First-principles data

Q: What does r²SCAN give for InGaAsP [R3m]?
A: The bulk modulus is 68 GPa.

Task: estimate the r2SCAN+rVV10 result for HBO2 [P21/c].
Answer: bulk modulus 32 GPa

Q: What does r²SCAN give for K4ZnP2 [R-3m]?
A: The bulk modulus is 19 GPa.

Q: What does r²SCAN give for Ag2ZrTeO6 [R-3]?
A: The bulk modulus is 177 GPa.

Q: What does r²SCAN give for iron germanide (Fe9Ge) [C2/m]?
A: The bulk modulus is 174 GPa.

Q: What does r²SCAN give for GeSi2Se6 [C2/c]?
A: The bulk modulus is 23 GPa.

Task: estimate the r²SCAN result for layered LiRhO2.
Answer: bulk modulus 135 GPa

As measured, Ca2Mn3O8 (C2/m) has a bulk modulus of 130 GPa (monoclinic layered, 120 K, high-pressure neutron powder diffraction).
Task: estimate the r²SCAN result for calcium manganese oxide (Ca2Mn3O8) [C2/m].
Answer: bulk modulus 147 GPa

Q: What does r²SCAN give for zirconium manganese silicide (Zr3Mn4Si4) [Immm]?
A: The bulk modulus is 124 GPa.

Q: What does r²SCAN give for the Mn-Co-Al compound MnCo2Al4 [R-3m]?
A: The bulk modulus is 145 GPa.

Task: estimate the GGA-PBEsol result for the Sr-La-Au compound SrLaAu3 [Cmcm].
Answer: bulk modulus 64 GPa

Task: estimate the r²SCAN result for iron aluminum germanide (Fe3Al2Ge) [P-3m1].
Answer: bulk modulus 116 GPa

Task: estimate the r²SCAN result for yttrium molybdenum nitride (YMoN3) [C2/c].
Answer: bulk modulus 60 GPa

Task: estimate the r²SCAN result for V3W2 [C2/m] (no spin).
Answer: bulk modulus 242 GPa

Task: estimate the r²SCAN result for strontium iron iridium oxide (Sr4FeIrO8) [Cmmm].
Answer: bulk modulus 129 GPa

Q: What does r2SCAN+rVV10 give for Ca4As2S [I-42d]?
A: The bulk modulus is 50 GPa.